Computed values

Cu2ZnCrO4 (C2221) by PBE+U => mean atomic volume 13.9 Å^3/atom
zinc-blende ZnSe (No. 216) by DFT-PBE => mean atomic volume 23.5 Å^3/atom [expt.: volume 22.76 Å³/atom (diffraction)]